DFT results

[r²SCAN+rVV10] Y4Co4Ga intermetallic (C2/m, #12): γ (most stable face and termination) = 1.11 J/m2
[DFT (r2SCAN)] Sr2Ge2Bi (Cmmm, #65): mass per unit volume = 6.07 g/cm³, ΔE vs. competing phases = 51 meV atom⁻¹, cohesion energy = 3.43 eV per atom, D(E_F) = 0.40 per eV per atom
[DFT (r2SCAN)] TaZn2Ga intermetallic (P4/mmm, #123): modulus of elasticity in shear = 90 GPa, Young modulus = 225 GPa
[DD-r²SCANH] Ca3Al2P4 (calcium aluminum phosphide) (C2/c, #15): calculated energy gap = 2.15 eV
[r²SCAN+rVV10] melilite-type Sr2ZnGe2O7: mass per unit volume = 4.73 g/cm³, ΔE vs. competing phases = -17 meV atom⁻¹, cohesion energy = 5.24 eV per atom
[DFT (PBEsol)] CaLa4N4 (I4/m): ΔH_f = -1.20 eV per atom
[r²SCAN+rVV10] Li2FeI4 (lithium iron iodide) (Pnma, #62): mean atomic volume = 31.2 Å3/atom
[DFT (r2SCAN)] Zn3BeO4 (zinc beryllium oxide) (I-42m, #121) (remark: no self-trapped carrier was found): stabilisation energy of the self-trapped hole relative to the delocalised hole = 0.00 eV
[DFT (r2SCAN)] W3Al2GeSi3 (C2), (001) surface: surface energy per unit area = 2.24 J/m2
[r²SCANh] BiZn8Ga15Ge8N32 (I-4, #82): mean atomic volume = 11.5 Å3/atom
[RPA, on RPBE's structures] Mo3Se4 (molybdenum selenide) (R-3, #148), (10-11) surface, sites: 1 (remark: relaxed again to a volume 10% larger than its try's): oxygen adsorption energy in the random phase approximation = 0.57 eV, adsorption energy of OH in the random phase approximation = 0.15 eV, E_ads(O) − E_ads(OH) (RPA) = 0.42 eV
[rev-vdW-DF2] TbSeBr (Pmmn, #59) (remark: 4f moments left out): total magnetic moment per atom = 0.00 μB/atom
[the study of doping limits (r²SCAN, against HSE06's band edges)] BaGa2GeSe6 (P1, #1): n-type pinning energy below the CBM = 1.13 eV, p-type pinning level E_pin − E_VBM = 0.88 eV, higher of the two doping limits, each measured into the gap from its band edge = 1.13 eV
[DFT (r2SCAN)] Mn2Os(CN)6 (P-31m): ΔH_f = -0.04 eV per atom
[DFT (r2SCAN)] Ta4C5 (tantalum carbide) (I4/m, #87): mass per unit volume = 12.02 g/cm³, cohesion energy = 7.99 eV per atom, D(E_F) = 0.266 per eV per atom
[r²SCAN+rVV10] BeGeSb2 (I-42d, #122): Wulff shape elongation = 1.01, ECS flatness = 1, mean specific surface energy of the Wulff polyhedron = 0.873 J/m2, energy of formation for a particle 5 nanometres in size = 0.186 eV per atom, sphericity of the Wulff shape = 0.97
[hybrid DFT (HSE06)] KHoO2 (R-3m) (remark: 4f levels left out): calculated smallest direct gap = 5.67 eV, calculated band gap with SOC = 5.53 eV
[DFT (r2SCAN)] MoFe2 Laves phase: incompressibility = 203 GPa
[r²SCAN+U, scaled to measurement] RbZnPO4 (P2_1, #4): photoluminescence (PL) emission energy of divalent manganese from r2SCAN with a Hubbard U correction = 2.45 eV
[hybrid DFT (HSE06)] LiAlSe2 (Pna21): calculated smallest direct gap = 4.18 eV, calculated band gap with SOC = 4.05 eV, mass per unit volume = 3.41 g/cm³, ΔE vs. competing phases = -90 meV atom⁻¹; vs experimental value: band gap 3.6 eV (powder, optical band gap)
[r²SCAN+U] V2O3 (vanadium oxide) (Ibca, #73): ΔH_f = -2.52 eV per atom; vs experimental value: V2O3 (corundum, R-3c): formation enthalpy -1229 kJ/mol
[hybrid DFT (HSE06)] Li2ZnSiO4 (Pc, #7): total magnetic moment per atom = 0.00 μB/atom
[DFT (r2SCAN)] LiZn2Ga intermetallic (Pmmn, #59): total magnetic moment per atom = 0.00 μB/atom
[the study of doping limits (r²SCAN, against HSE06's band edges)] orthorhombic Bi2SiO5 (Cmc2_1, #36): p-type pinning level E_pin − E_VBM = 1.23 eV
[a hydrogen-like model (on r²SCAN+rVV10's band mass)] ordered InSb0.75As0.25 (P-43m, #215), V(As) defect (remark: a hydrogen-like estimate): HSE06 donor charge transition level below the conduction band minimum = 0.00 eV
[the study of a defect in DD-RSH-CAM (with r²SCAN's lattice and size correction)] Sc2Se3 (scandium selenide) (Fddd, #70), N(i) defect: donor level below the CBM (DD-RSH-CAM) = 1.55 eV, DD-RSH-CAM acceptor transition level of the defect relative to the valence band maximum = 0.44 eV, deepest defect level from the nearest band edge (DD-RSH-CAM) = 0.44 eV
[HSE06+D3] orthorhombic ZnSnN2 (Pna2_1, #33): ΔH_f = -0.07 eV per atom
[DFT (r2SCAN)] Fe3Ni8 intermetallic (C2/m, #12): total magnetic moment per atom = 1.31 μB/atom
[hybrid DFT (HSE06)] Ba2CdTe3 (barium cadmium telluride) (Pnma, #62): calculated smallest direct gap = 2.16 eV
[the study of adsorption in HSE06 (starting from r²SCAN's structures)] LiAg3Au3 intermetallic (Cmmm, #65), (171) surface: ΔE_ads(COOH) at the HSE06 level = -0.52 eV, ΔE_ads(HCOO) at the HSE06 level = -1.60 eV, HSE06-calculated ΔΔE_ads(COOH − HCOO) = 1.083 eV
[r²SCAN, against HSE06's band edges] Sr2Sc2O5 (strontium scandium oxide) (C2/m, #12), Mg(Sc) defect: donor ionization energy ΔE_D from the conduction band edge = 4.21 eV, depth ΔE of the deepest defect level from the closer of E_c and E_v = 1.05 eV, acceptor transition level relative to the valence band maximum = 1.05 eV, classical carrier capture barrier ΔE_b = 0.71 eV, photon energy at the acceptor emission maximum = 2.34 eV
[r²SCAN+U] CuNiMnO4 (copper nickel manganese oxide) (P4_122, #91): calculated energy gap = 0.48 eV